DFT results

According to PBE+D3(BJ), 2H-SnS2 in P-3m1 has a lattice constant a of 3.671 Å, a lattice constant c of 5.794 Å, a density of 4.489 g/cm³ and a mean distance to the nearest neighbour of 2.585 Å. Measurements on it find a = 3.64, c = 5.87 Å (trigonal) and a density of 4.5 g/cm³ (hexagonal).

According to PBE, zinc-blende InP in F-43m, No. 216 (-2.25% uniaxial strain along [001]) has a mean electron mass of 0.05 m_e. Measurements on unstrained InP (F-43m) find an electron mass of 0.079 m_e.

At the HSE06@PBE level, vacancy-ordered double perovskite Rb$_2$SnCl$_6$ (at 1 GPa) shows a calculated band gap of 3.78 eV. When Rb2SnCl6 (Fm-3m) at ambient pressure is measured, the optical gap is 4.42 eV (powder, diffuse reflectance).

At the PBEsol level, ordered Sn$_{0.5}$Ge$_{0.5}$ in P-3m1, No. 164 shows an elastic constant C13 of 31.07 GPa, an elastic constant C33 of 103.3 GPa, an elastic constant C44 of 21.39 GPa, a Poisson's ratio (Hill average) of 0.311, a Vickers hardness (empirical estimate) of 3.227 GPa and a longitudinal speed of sound in a polycrystal of 3.746 km/s.

At the RPBE level, IrRhAl$_2$ in P4/mmm, No. 123 (1 + 1 superlattice) shows a density of states within about 0.4 eV of the Fermi level of 0.292 states/eV per atom, a shear modulus (Hill average) of 92.32 GPa, a Young's modulus (Hill average) of 240.6 GPa, a Drude plasma energy (mean over directions) of 4.409 eV, a Drude plasma energy (in the basal plane) of 4.458 eV and a Drude plasma energy (along c) of 4.308 eV.

According to MACE-MPA-0 (machine-learned potential), GaB2N2P in I-4m2 has an energy of formation of -0.33 eV/atom.

According to PBEsol, BaCd2P2 in P-3m1 has a volume of 24.8 Å³/atom.

According to PET-OMAD-S (machine-learned potential), stannite Cu$_2$ZnGeSe$_4$ in I-42m, No. 121 has a shear modulus (Hill average) of 26.40 GPa, a Young's modulus (Hill average) of 69.99 GPa, an elastic constant C11 of 88.09 GPa, an elastic constant C12 of 56.42 GPa, an elastic constant C13 of 56.24 GPa and an elastic constant C33 of 87.95 GPa.

At the PBEsol level, ScInGaN3 in P3m1 (+1.5% biaxial strain in the (0001) plane) shows an elastic Debye temperature of 550.0 K.

According to HSE06, cubic Rb2GeF6 in Fm-3m (on the lattice of Rb2PdF6) has a calculated smallest direct gap of 8.691 eV.

According to PBEsol, TaWMo in I4mm has a volume of 16.1 Å³/atom.

According to HSE06@PBE, bromellite (BeO) (-0.5% biaxial strain in the (0001) plane) has a calculated band gap of 9.63 eV. Experiment gives unstrained BeO (wurtzite, P63mc) a band gap of 10.6 eV.

According to PBEsol, layered LiCoO2 in R-3m (+0.75% biaxial strain in the (0001) plane) (remark: without LO-TO splitting) has a top optical phonon of 581 cm-1. When unstrained LiCoO2 (rhombohedral layered, R-3m) is measured, the highest zone-centre phonon is 595 cm⁻¹ (Raman spectroscopy).

According to PBE, HfTi2C3 in P-3m1 (remark: doubtful: it includes the strain energy of another functional's geometry) has an energy of formation of -0.92 eV/atom.

According to PET-OMAD-S (machine-learned potential), antiperovskite Sc$_3$AlC in Pm-3m, No. 221 (remark: without LO-TO splitting) has a top optical phonon of 450 cm-1.

At the PBEsol level, Pt$_2$Al$_3$ in P-3m1, No. 164 shows a lattice constant a of 4.203 Å, a lattice constant c of 5.187 Å, a density of 9.857 g/cm³ and a mean distance to the nearest neighbour of 2.515 Å. Experimentally, it has a = 4.209 Å (hexagonal). Experimentally, Pt2Al3 (phase not stated) has a density of 9.862 g/cm³ (phase stable below 1794 K, X-ray).

At the PBEsol level, Ta2NbCN2 in P3m1 shows a lattice constant a of 2.959 Å, a lattice constant c of 8.570 Å, a density of 12.64 g/cm³ and a mean distance to the nearest neighbour of 2.210 Å.

At the PET-OMat-S+D3(BJ) (machine-learned potential) level, cubic Li$_3$Sb (-0.8% uniaxial strain along [110]) shows an energy relative to the unstrained cell of 0.194 meV/atom and a uniaxial stress, positive in tension of -0.520 GPa.

According to PBEsol, rock-salt SrTe in Fm-3m, No. 225 has a bulk modulus of 36 GPa. Experiment gives it a bulk modulus of 40 GPa (powder, high-pressure X-ray diffraction).

According to r²SCAN, NbW$_2$ in I4/mmm, No. 139 (remark: without LO-TO splitting) has a top optical phonon of 252 cm-1.

At the GLLB-SC level, zinc-blende CdSe (+1% biaxial strain in the (001) plane, other dimensions held) shows a calculated smallest direct gap of 1.377 eV. In the lab, unstrained CdSe (zincblende, F-43m) shows a band gap of 1.7 eV (300 K).

According to LDA, CuAu-ordered GaAs$_{0.5}$P$_{0.5}$ in P-4m2, No. 115 has a volume of 21.2 Å³/atom.

According to PBEsol, ZrTaCN in P4/mmm, No. 123 has an energy of formation of -1.12 eV/atom.

At the PBEsol level, ordered In$_{0.5}$Al$_{0.5}$N in R3m, No. 160 (+1.6% biaxial strain in the (0001) plane, other dimensions held) shows a hole mass (harmonic mean over directions) of 0.307 m_e, an energy relative to the unstrained cell of 7.425 meV/atom and a mean in-plane stress, positive in tension of 5.706 GPa.

According to r²SCAN, NaCl-type LaP has a volume of 27.9 Å³/atom. Experimentally, it has a volume of 27.18 Å³/atom (diffraction).

According to SevenNet-0 (machine-learned potential), delta′-LiAl$_3$ in Pm-3m, No. 221 has an energy of formation of -0.11 eV/atom.

At the rSCAN level, Li2CN2 in I4/mmm (at 6 GPa) shows a hole mass (harmonic mean over directions) of 1.050 m_e.

At the PBEsol level, Rb2HgO2 in I4/mmm shows a density of 5.564 g/cm³, a mean distance to the nearest neighbour of 2.287 Å, a lattice constant a of 4.118 Å, a lattice constant c of 14.20 Å and a mean distance from the Rb site to its 5 nearest neighbours of 2.900 Å. Experimentally, it has a = 4.13, c = 14.19 Å (diffraction).

At the PBEsol+D3 level, CaAlSiH in P3m1, No. 156 (remark: doubtful: the gap is so narrow that the bands may be crossed or inverted) shows a calculated band gap of 0.11 eV.

At the r²SCAN level, rock-salt CdS in Fm-3m shows a volume of 20.2 Å³/atom. Experimentally, CdS (F-43m) has a volume of 24.81 Å³/atom (diffraction).

At the PBEsol level, fergusonite LaNbO$_4$ (at 8 GPa) shows a shear modulus (Hill average) of 66.58 GPa, a Young's modulus (Hill average) of 176.8 GPa, a Poisson's ratio (Hill average) of 0.328, a longitudinal speed of sound in a polycrystal of 6.378 km/s and a transverse speed of sound in a polycrystal of 3.230 km/s.

At the PBEsol level, LaZn in Pm-3m (remark: without LO-TO splitting) shows a top optical phonon of 122 cm-1.